Simulation summary

At the r²SCAN level, CsInCl3 (R-3) shows a volume of 33.4 Å³/atom. According to PET-OMat-S (machine-learned potential), Ag2Au (I4/mmm) (on the lattice of Pd2Au) (remark: without LO-TO splitting) has a highest zone-center phonon frequency of 188 cm-1. At the EAM (force field) level, Ti2AgAl3 (Cmmm) (-1.5% biaxial strain in the (010) plane) (remark: doubtful: it relaxed to a cell whose proportions differ from the given one's by over 8%) shows a volume of 17.3 Å³/atom. According to PET-OMAD-S (machine-learned potential), K2PbSe2 (P-3m1) has a shear modulus (Hill average) of 9.54 GPa, a Young's modulus (Hill average) of 25.34 GPa, an elastic constant C11 of 42.76 GPa, an elastic constant C12 of 20.23 GPa, an elastic constant C13 of 21.35 GPa and an elastic constant C33 of 23.28 GPa. According to PBEsol+DMFT, platinum manganese (Pmma) has a calculated band gap of 0.00 eV. When MnPt (P4/mmm) is measured, the band gap is 0 eV (metallic, no gap). According to GGA-PBEsol, AsCa2NaO (P4/mmm) has a volume of 19.0 Å³/atom. According to r2SCAN+D3(BJ)-ATM, AsF4K (C2) has a volume of 16.7 Å³/atom. According to SevenNet-l3i5 (machine-learned potential), AuCdNiSr (R3m) ((11-20)-plane biaxial strain: +3%) has a lowest optical phonon at the zone centre (negative if imaginary) of 65.46 cm⁻¹. At the N12-SX level, CdCu3 (Pm-3m) (fixed Au3Cd cell) shows a density of states within about 0.2 eV of the Fermi level of 0.256 states/eV per atom. At the GGA-PBEsol level, CdCoNiPb (F-43m) (fixed CdRhNiPb cell) shows a net magnetic moment of 0.34 μB/atom. According to rev-vdW-DF2, RuY (Pm-3m) has an elastic constant C44 of 40.46 GPa, a Poisson's ratio (Hill average) of 0.314, a longitudinal speed of sound in a polycrystal of 4.800 km/s, a transverse speed of sound in a polycrystal of 2.497 km/s and an elastic Debye temperature of 310.3 K. According to GGA-PBEsol, B1 lithium hydride has a lattice constant a of 3.981 Å, a density of 0.837 g/cm³, a mean distance to the nearest neighbour of 1.990 Å and a mean distance from Li to its 6 nearest neighbours of 1.990 Å. When LiH (Fm-3m) is measured, a = 4.083 Å (fcc) and the density is 0.772 g/cm³ (X-ray density). At the r2SCAN+rVV10 level, D022 Ni3W (remark: doubtful) shows a Drude plasma energy (along c) of 2.616 eV. According to HSE12, Al4Rh3Ru (P4/mmm) has a density of states within about 0.2 eV of the Fermi level of 0.135 states/eV per atom. According to optB88-vdW, NiC2N2S2 (C2/m) has a net magnetic moment of 0.29 μB/atom. According to ωB97X, indium arsenate (Cmmm) has a calculated band gap of 6.88 eV.